Simulation summary

According to PET-OMAD-S (machine-learned potential), a C49 TiSi2(001) slab [Cmcm, no. 63] (3.6-Å-thick slab) has an E_surf of 1.88 J m-2.
According to MS2, 4H-Cu [P6_3/mmc, no. 194] has a density of states within about 0.2 eV of the Fermi energy of 0.317 states/eV per atom and a mean Fermi velocity ⟨v_F⟩ of 9.680 10⁵ m/s.
According to r2SCAN, a neutral Al-on-Rh antisite defect (Al_Rh) in tetragonal IrRhAl2 [P4/mmm, no. 123] (32-atom host supercell, chemical potentials taken from the elemental phases) has a formation energy of 2.80 eV.
According to PBE+D3(BJ), a neutral Zn monovacancy (V_Zn) (site 5 of 5) in monoclinic MgZn5S3Te3 [Pm, no. 6] (24-atom host supercell, chemical potentials taken from the elemental phases) (remark: doubtful: it includes the strain energy of another functional's geometry) has a formation energy of 2.16 eV.
At the PBEsol level, Co substituting for Pd (9-fold site) in YPdAl [P31m] (1 in 9) shows a ΔE_sub of 1.47 eV.
At the rev-vdW-DF2 level, Sb substituting for Te in WHfSe2Te2 [P-6m2] (1 in 8) (remark: doubtful: the cells may differ in a second way, such as a distortion that only some of them made, so their differences needn't come from the stated change) shows a density of states within about 0.4 eV of the Fermi energy of 0.452 states/eV per atom.
At the PBEsol level, La substituting for Ba in BaSrNiWO6 [F-43m] (1 in 4) shows a computed maximum bandgap in the neighbourhood of the Fermi energy of 0.792 eV and a computed energy gap between occupied and unoccupied states of 0.000 eV.
At the rigid-ion Morse (force field) level, an orthorhombic TiSiO4(010) slab [Cmmm, no. 65] (12.6-Å-thick slab) shows an E_surf of 1.69 J m-2.
According to HSE06+D3(BJ), wurtzite CuCl [P6_3mc, no. 186] has a computed minimum direct energy gap of 2.382 eV. Measurements on CuCl (F-43m) find a band gap of 3.4 eV (direct).
At the PBEsol level, a rocksalt SnSe(001) slab [Fm-3m, no. 225] (12.0-Å-thick slab) shows an electron affinity of 3.62 eV. When SnSe (orthorhombic (GeS-type, Pnma)) is measured, the electron affinity is 4.03 eV ((100) face, photoemission plus optical absorption).
At the r2SCAN level, orthorhombic VC [Immm, no. 71] shows a computed band gap E_g of 0.00 eV. As measured, VC (NaCl type, Fm-3m) has a band gap of 0 eV (a metal, no gap).
At the MACE-MPA-0+D3(BJ) (machine-learned potential) level, HgZn4Te5 [R3m] shows a Voigt–Reuss–Hill shear modulus of 17.91 GPa, a Young's modulus (Voigt–Reuss–Hill average) of 47.95 GPa, an elastic stiffness coefficient c11 of 78.86 GPa, an elastic stiffness coefficient c12 of 37.52 GPa, an elastic stiffness coefficient c13 of 31.55 GPa and an elastic stiffness coefficient c33 of 87.57 GPa.
According to PBEsol+D3, a neutral Al monovacancy (V_Al) (site 3 of 3) in monoclinic GaAl3O6 [Cm, no. 8] (30-atom host supercell, chemical potentials taken from the elemental phases) (remark: doubtful: it includes the strain energy of another functional's geometry) has a formation energy of 12.73 eV.
At the AM05 level, P at the Si position (P_Si) (site 1 of 5) in monoclinic Ge3Si5 [Pm, no. 6] (1 out of 20) (remark: doubtful: it includes the strain energy of another functional's geometry) shows a ΔE_sub of 0.43 eV.
At the r2SCAN level, tetragonal ReSTe [I-4m2, no. 119] shows an a-axis lattice constant of 7.167 Å and a unit cell dimension c of 10.13 Å.
At the vdW-DF2 level, a freestanding sheet of 2H-WTe2 (1-layer) shows a hole effective mass (harmonic mean over directions) of 0.446 mₑ.
At the PBE level, a neutral Al self-interstitial (Al_i) in triclinic Ga2AlP3 [P-1, no. 2] (supercell of 24 atoms) shows a maximum host-atom displacement of 2.572 Å.
According to r2SCAN, the (11-20) surface of ScAuGe [P63mc] (8.7 Å film) (remark: doubtful: it includes the strain energy of another functional's geometry) has an E_surf of 1.42 J m-2.
According to PBE, a neutral Sn monovacancy (V_Sn) in orthorhombic SnSiO4 [Cmmm, no. 65] (in-plane biaxial strain of +1%, (001)-oriented ({001} in the tetragonal setting), supercell size 24 atoms) (remark: doubtful: the moment doesn't fit the electron count, so bands are partly filled on this k-mesh) has a net μ_spin per cell of 1.53 Bohr magnetons and a maximum atom-resolved spin moment of 0.201 Bohr magnetons.
At the PBEsol level, a freestanding sheet of W2MoReSe8 shows a formation energy from the elements of -0.48 eV per atom.
According to r2SCAN+rVV10, a sheet of PbAs2Se2Te2 [R-3m] (2 layers) has an ionization energy of 5.12 eV.
According to r2SCAN, W at the Ta position (W_Ta) in tetragonal TiTaNbC3 [I4mm, no. 107] (1 out of 5) has a density of states within about 0.4 eV of the Fermi energy of 0.313 states/eV per atom.
According to rigid-ion Morse (force field), the (100) surface of rutile-type ZrO2 [P42/mnm] (12.3 Å film) has an E_surf of 2.52 J m-2. In experiments on ZrO2 (amorphous), the mean surface energy is 0.7 J/m² (surface enthalpy, derived from calorimetric data).
According to r2SCAN, rhombohedral Mg2Cd4Zn4TeS9 [R3m, no. 160] (pair arrangement: intermediate) (remark: doubtful: the cells may differ in a second way, such as a distortion that only some of them made, so their differences needn't come from the stated change) has a computed maximum bandgap in the neighbourhood of the Fermi energy of 1.920 eV and a computed energy gap between occupied and unoccupied states of 1.920 eV.